Calculated properties

Crystal  Space group  Case  lab value  Functional  Result
Sn4SSe3  Pmmm, No. 47  with the lattice vectors of Cd4SSe3  -  GGA-PBEsol  Voigt–Reuss–Hill shear modulus 28.26 GPa; E_VRH 78.15 GPa
PbZnLa6C2  P4/mmm, No. 123  -  -  GGA-PBEsol  mean atomic volume 27.1 A^3/atom
stishovite-type beryllium fluoride  -  -  BeF2 (P6222): volume 12.43 Å³/atom (diffraction)  GGA-PBEsol  mean atomic volume 7.5 A^3/atom
Co2LuGeSi  I4mm, No. 107  with the lattice vectors of LaCo2GeSi  -  GGA-PBE  mean NN distance 2.493 Å; ⟨d_NN⟩ (Lu site, 22-fold coordination) 3.412 Å
1T-HfS2  P-3m1  -0.5% biaxial strain in the (0001) plane  -  HSE  theoretical E_g^dir 2.705 eV
Mo3HfN4  C2/m, No. 12  -  -  GGA-PBEsol  mean atomic volume 10.3 A^3/atom
FeNiB2  Pmn21  -2% biaxial strain in the (001) plane  -  DFT-LDA  unit-cell edge length a 2.992 Å; length of lattice vector b 4.951 Å; c-axis lattice parameter 3.973 Å; crystal density 7.684 g/cm³; mean NN distance 1.935 Å; min. B–1NN distance 1.822 Å
GaAlIn6S8  Amm2, No. 38  (010) in-plane biaxial strain of -2.4%  -  r²SCAN  longest Ga bond length in the first coordination shell 2.290 Å; strain perpendicular to the (010) plane 3.054 %